Simulation summary

Task: estimate the SOGGA result for CuNiO2 in C2/m (spins parallel).
Answer: mean density of states in a window of roughly ±0.4 eV centred on EF 0.402 states/eV per atom, spin polarization near the Fermi level 50.14 % and largest single-site spin moment (m_max) 1.064 Bohr magnetons

Task: estimate the LDA result for tetragonal AlPtCoTi in P4₂22 (remark: doubtful: it includes the strain energy of another functional's geometry).
Answer: heat of formation -0.72 eV atom⁻¹

Task: estimate the r2SCAN+D3(BJ) result for triclinic PtHfS₄ in P-1 (on the lattice of HfPtSe4).
Answer: mean nearest-neighbour (NN) spacing 2.444 Å and ⟨d⟩ from the S site to its 3 NNs 2.501 Å

Q: What does N12 give for monoclinic MnAg₂MgO₄ in P2/m (-0.75% biaxial strain in the (001) plane)?
A: The mean atomic volume is 11.4 Å3/atom.

Task: estimate the PBEsol result for monoclinic Mo₆NbTa₂ in C2/m.
Answer: mean atomic volume 16.0 Å3/atom

Task: estimate the r2SCAN result for tetragonal InSc₂CSn in P4/mmm.
Answer: mean density of states in a window of roughly ±0.2 eV centred on EF 0.362 states/eV per atom

Q: What does HSE06 give for cubic pyrochlore calcium pyrotantalate (-0.8% uniaxial strain along [111])?
A: The effective mass of electrons is 0.69 m0.

Task: estimate the PBEsol result for cubic antiperovskite SnBa₃O (+1.2% biaxial strain in the (110) plane).
Answer: calculated band gap Eg 0.00 eV

Task: estimate the HSE06 result for tetragonal CsHBr₂ in I4/mcm (+2.25% shear strain between [110] and [001]).
Answer: calculated minimum vertical band gap 5.658 eV, E(ε) − E(0) -0.259 meV per atom and shearing stress (τ) 0.097 GPa

Q: What does SevenNet-l3i5 (machine-learned potential) give for tetragonal AlIn₂ScN₄ in P4/mmm (remark: without LO-TO splitting)?
A: The highest phonon wavenumber at q = 0 (without LO–TO splitting) is 510 cm-1.

Q: What does MGGAC give for tetragonal NiFe₅Mn₂ in P4mm?
A: The mean density of states in a window of roughly ±0.2 eV centred on EF is 0.703 states/eV per atom, the spin polarization near the Fermi level is -16.81 % and the largest single-site spin moment (m_max) is 3.329 Bohr magnetons.

Task: estimate the PBEsol+SOC result for CrSn2O6 in P42/mnm (-2.4% uniaxial strain along [110]).
Answer: magnetic moment 0.22 Bohr magnetons per atom

Q: What does HSE06 give for YBO2Se in Cmc21 (+1.2% uniaxial strain along [010])?
A: The calculated minimum vertical band gap is 3.882 eV, the E(ε) − E(0) is 0.430 meV per atom and the σ (uniaxial, tension positive) is 0.746 GPa.

Q: What does TM give for CrSi in P212121 (remark: doubtful: it includes the strain energy of another functional's geometry)?
A: The heat of formation is -0.39 eV atom⁻¹.
As measured, CrSi (P213) has a formation enthalpy of -15 kcal/mol, or -0.325 eV/atom (298 K).

Q: What does PBEsol give for orthorhombic lithium uranate in Cmmm (remark: doubtful)?
A: The effective mass of electrons is 8.13 m0.

Q: What does PBEsol give for tetragonal Ru₅Nb₃Ti₂ in P4/mmm?
A: The bulk modulus K is 247 GPa.

Q: What does HSE06 give for Ba2CaMgCd2Sb2As2 in Cm?
A: The mean first-shell distance at the Sb site is 2.841 Å.

Task: estimate the r2SCAN+D3(BJ) result for triclinic C₄H₄GaI₃N₂ in P-1 (at 6 GPa).
Answer: mean atomic volume 15.0 Å3/atom
Measurements on C4H4GaI3N2 (P-1) at ambient pressure find a volume of 19.56 Å³/atom (123 K, diffraction).

Task: estimate the r2SCAN result for UPd2Ge2 in I4/mmm.
Answer: mean density of states in a window of roughly ±0.4 eV centred on EF 0.914 states/eV per atom and largest single-site spin moment (m_max) 2.537 Bohr magnetons
When it is measured, the ordered moment is 2 μB (ThCr2Si2 type, for U).

Q: What does r2SCAN+SOC give for MgV3N in Pm-3m?
A: The magnetic moment is 0.51 Bohr magnetons per atom.

Task: estimate the BEEF-vdW result for rhombohedral C₅P₄ in R3c.
Answer: harmonic average of the effective mass of holes over crystal directions 2.030 m0

Task: estimate the v2-sregTM result for cubic GaInNb₆ in Pm-3 (+1.2% uniaxial strain along [111]) (remark: doubtful: the cells may differ in a second way, such as a distortion that only some of them made, so their differences needn't come from the stated change).
Answer: mean density of states in a window of roughly ±0.2 eV centred on EF 1.350 states/eV per atom

Task: estimate the PET-OMAD-S (machine-learned potential) result for LaOs2Zn2C in P4/mmm.
Answer: mean atomic volume 15.6 Å3/atom

Q: What does LDA give for monoclinic PtSnS₄ in P2/m (remark: doubtful: it relaxed to a cell whose proportions differ from the given one's by over 8%)?
A: The mean atomic volume is 19.3 Å3/atom.